MoReSe₄ (space group P6̄m2), P = 3 GPa | r2SCAN+rVV10 | density of states within about 0.2 eV of the Fermi level: 0.567 states/eV per atom
BaPbZr₂O₆ (space group Amm2), +2.4% equibiaxial strain in (001), other strain components zero | PET-OMat-S (machine-learned potential) | energy relative to the unstrained cell: 16.90 meV/atom | mean in-plane stress, positive in tension: 7.082 GPa
Nb₂WTiO₈ (space group Pmmm) | PET-OMat-S (machine-learned potential) | volume: 12 Å³ per atom
HfZr₂NbO₈ (space group Pmm2), +1.2% equibiaxial strain in (001) | GGA-PBE | longest distance from O to its first shell of neighbours: 2.088 Å | strain normal to the (001) plane: -0.517 %
CdCl₂ (space group Pnnm) | LDA | theoretical smallest direct gap: 2.809 eV [lab value: CdCl2 (R-3m): band gap = 6.4 eV (single crystal, near-normal-incidence reflectance)]
Mo₂SeS₃, 2D form | LDA | theoretical smallest direct gap: 1.719 eV
GaBBi₂ (space group P3m1) | GGA-PBE | formation energy: 0.6 eV per atom
CuGaI₄ (space group I4̄), +1.5% equibiaxial strain in (001) | HSEsol | theoretical band gap: 2.8 eV
In₂Al₃NP₄ (space group R3m) | GGA-PBEsol | formation energy: -0.3 eV per atom
SnSi₃C₄ (space group P4̄3m), -1% equibiaxial strain in (111) | PBE0@PBE | theoretical smallest direct gap: 3.121 eV
BaSr2Hf3O9 (space group P-3m1) | GGA-PBE (remark: doubtful: it includes the strain energy of another functional's geometry) | formation energy: -3.4 eV per atom
TiTaAl₆ (space group Cmmm) | r²SCAN | formation energy: -0.4 eV per atom
TaBGe2 (space group R3m) | GGA-PBEsol | density of states within about 0.2 eV of the Fermi level: 0.299 states/eV per atom | mean Fermi velocity: 7.388 10⁵ m/s
TaPtAl₂ (space group I4/mmm) | PBE+SOC | density of states within about 0.2 eV of the Fermi level: 0.608 states/eV per atom | mean Fermi velocity: 3.111 10⁵ m/s
KBiO₂ (space group R3̄m), P = 2.5 GPa | r²SCAN | volume: 17 Å³ per atom [lab value: KBiO2 (C2/c) at ambient pressure: volume = 18.92 Å³/atom (diffraction)]
Sn3Ge4Si3 (space group Cm), +3% biaxial strain in the (11-20) plane | GGA-PBEsol | volume: 26 Å³ per atom